Computed values

Compound  Symmetry  Functional  Remark  ΔEf [eV/atom]  measured
rhombohedral Mg2Al3InS8  #166  DFT-LDA  doubtful: it includes the strain energy of another functional's geometry  -1.23  -
ScTlS2  P63/mmc  r2SCAN meta-GGA  -  -1.62  -
triclinic Cs2Na2SiO4  #2  DFT (PBE)  -  -2.00  -
monoclinic HfTiSi6O16  #5  DFT (PBEsol)  -  -2.93  -
cubic FeCo2O4  #227  RPBE  doubtful: it includes the strain energy of another functional's geometry  -0.93  -
tetragonal ETO  #140  DFT-LDA  -  -3.58  -
1T-titanium diselenide  #164  SevenNet-0 (machine-learned potential)  doubtful: it includes the strain energy of another functional's geometry  -1.11  -
rhombohedral silver tantalate  #167  DFT-LDA  -  -2.24  -
ZrTiSi2  Pmn21  DFT (PBEsol)  -  -0.92  -
monoclinic HfSnS2Se2  #10  PBE+D3(BJ)  -  -0.94  -
orthorhombic Ga4AlP3As2  #44  DFT (PBE)  -  -0.43  -
orthorhombic antimony selenoiodide  #62  TPSS  doubtful: it includes the strain energy of another functional's geometry  -0.38  formation enthalpy -77.31 kJ/mol, or -0.2671 eV/atom (powder, 298 K, electromotive force)
tetragonal Rb2CdI4  #139  PET-MAD-S 1.6 (machine-learned potential)  -  -1.41  -
tetragonal Ta2Ti2PN3  #139  DFT-LDA  -  -1.28  -
monoclinic HfTi3Si3Ge  #6  PET-OMAD-S (machine-learned potential)  -  -0.81  -
Ta2O5  Cmmm  DFT (PBEsol)  doubtful: it includes the strain energy of another functional's geometry  -2.90  Ta2O5 (phase not stated): formation enthalpy -2060 kJ/mol
Na6Li2HfO6  P1  SevenNet-0 (machine-learned potential)  -  -1.88  -
tetragonal indium bismuthide  #129  PET-OMAD-S (machine-learned potential)  -  -0.02  -
tetragonal γ-lithium aluminum oxide  -  r2SCAN meta-GGA  -  -2.96  formation enthalpy -1188.7 kJ/mol (γ, 298.15 K, solution calorimetry)
hexagonal MoSeTe  #186  PET-OMat-S+D3(BJ) (machine-learned potential)  -  -0.46  -
hexagonal Pd2Ge  #189  PET-OMat-S (machine-learned potential)  -  -0.53  -
orthorhombic Zn6SeSTe4  #21  PET-OMAD-S (machine-learned potential)  -  -0.49  -
LaY2AlO6  Cmc21  DFT (PBE)  doubtful: it includes the strain energy of another functional's geometry  -3.39  -
tetragonal Ba2ZrTiO6  #99  DFT (PBEsol)  -  -3.34  -
rock-salt tantalum carbide  -  SCAN  doubtful: it includes the strain energy of another functional's geometry  -0.64  formation enthalpy -142.7 kJ/mol (cubic, 298 K)
orthorhombic PbSiGe6  #38  DFT (PBEsol)  -  0.15  -
NaCl-type scandium bismuthide  -  DFT (PBEsol)  -  -0.74  -
SnGe  P63mc  DFT-LDA  doubtful: it includes the strain energy of another functional's geometry  0.05  -
rhombohedral ZnIn2S4  R3m  r2SCAN+D3(BJ)  -  -0.81  -
zinc-blende indium phosphide  #216  r2SCAN meta-GGA  doubtful: it includes the strain energy of another functional's geometry  -0.38  formation enthalpy -88.7 kJ/mol (298 K)
cubic ZnSc2N2F2  #216  SevenNet-0 (machine-learned potential)  -  -1.95  -
orthorhombic PZT 50/50  #25  DFT (PBE)  -  -2.41  -